Simulation summary

fluorite-type cobalt disilicide, biaxial ε_∥ = -1%, (001) plane by r2SCAN => softest optical mode frequency at q = 0 (negative if unstable) 329.6 cm-1
CdZnSSe [#25], biaxial ε_∥ = +0.75%, (100) plane by MACE-MPA-0 (machine-learned potential) => volume per atom 25 Å³ per atom
VCuBr2F [P2/m], at 10 GPa by LAK => highest spin magnetic moment among all atomic sites 2.619 μB
Sc4In4AlGaN10 [#6] by HSEsol => theoretical band-gap energy 2.9 eV
Pt8Ga2Te [P4/mmm] by LDA => theoretical band-gap energy 0.0 eV
Cd4ZnSeS4 [#8], +2.4% [010] uniaxial strain, lateral dimensions fixed by HSE06@PBE => theoretical minimum direct band gap 1.944 eV
NaAg2 [#227], under 2.5 GPa by PBEsol => isotropic Poisson ratio (VRH) 0.304, longitudinal sound speed in the polycrystalline material 4.097 km s⁻¹, S-wave velocity of the polycrystalline material 2.174 km s⁻¹, elastic-constant Debye temperature T_D 269.4 K [experiment: NaAg2 (Fd-3m) at ambient pressure: Debye temperature 233 K (polycrystal, calorimetric, low-temperature heat capacity)]
CoCuNiSn [#216] by PET-OMat-S (machine-learned potential) (remark: without LO-TO splitting) => ω_max(Γ) 215 cm-1